First-principles data

DFT (PBE) gives lithium iron arsenide (P4/nmm) ((110)-layered antiferromagnetic order) a near-Fermi-level density of states (DOS, window half-width ≈ 0.4 eV) of 0.472 states/eV per atom, a maximum local spin moment of 1.506 Bohr magnetons and an energy relative to the ferromagnetically initialized state of -62.09 meV per Fe atom.
DFT (PBE) gives Nd3Ni13C2 (P6/mmm) an E_form of -0.23 eV atom⁻¹.
DFT (PBEsol) gives YNi4B (P6/mmm) a volume of 12.0 Å³ per atom.
Measurements on IrO2 (P42/mnm) find a highest zone-centre phonon of 752 cm⁻¹ (rutile, Raman scattering). DFT (PBEsol) gives rutile-type iridium oxide (remark: without LO-TO splitting) a highest Γ-point phonon frequency of 758 cm-1.
PET-OMat-S (machine-learned potential) gives TaGe (F-43m) a C11 of 89.62 GPa, a C12 of 88.97 GPa and a C44 of -15.80 GPa.
GW (G₀W₀@PBE) gives Sn3SiO8 (R-3) a calculated smallest direct gap of 2.514 eV.
HSE06@PBE predicts that a sheet of BiSbSe2Te has a calculated E_gap of 1.36 eV.
DFT-LDA predicts that copper aluminum oxide (R3m) has an E_form of -1.88 eV atom⁻¹.
DFT (PBEsol) gives CuPt-ordered AlInP2 a lowest optical phonon frequency at Γ (imaginary shown as negative) of 74.58 cm-1.
AM05 predicts that fcc palladium ((001) biaxial strain, ε = -1%) has a near-Fermi-level density of states (DOS, window half-width ≈ 0.2 eV) of 2.168 states/eV per atom and an avg. Fermi velocity vF of 2.883 10⁵ m/s.
PET-MAD-S 1.6 (machine-learned potential) predicts that MgSiO3 (C2/m) (+1.5% biaxial strain in the (001) plane) has an energy difference ΔE with respect to the unstrained lattice of 4.192 meV atom⁻¹ and an average in-plane stress (σxx + σyy)/2 (tensile > 0) of 4.338 GPa.
r2SCAN meta-GGA gives hafnium titanate (P-4m2) a volume of 10.4 Å³ per atom.
DFT (PBE) gives cubic potassium hexachlorostannate ((001) biaxial strain, ε = +2.25%) an energy difference ΔE with respect to the unstrained lattice of 1.150 meV atom⁻¹ and an average in-plane stress (σxx + σyy)/2 (tensile > 0) of 0.329 GPa.
r2SCAN meta-GGA predicts that a sheet of CdH2O2 has an ionisation energy of 4.67 eV.
Experimentally, TaN (P-62m) has a volume of 11.34 Å³/atom (diffraction). PET-OMAD-S (machine-learned potential) predicts that TaN (P-62m) has a volume of 11.2 Å³ per atom.
PBE+D3 gives GaIn4P3As2 (R3m) ((0001) biaxial strain, ε = +2.4%) (remark: doubtful: the gap is so narrow that the bands may be crossed or inverted) a calculated E_gap of 0.10 eV.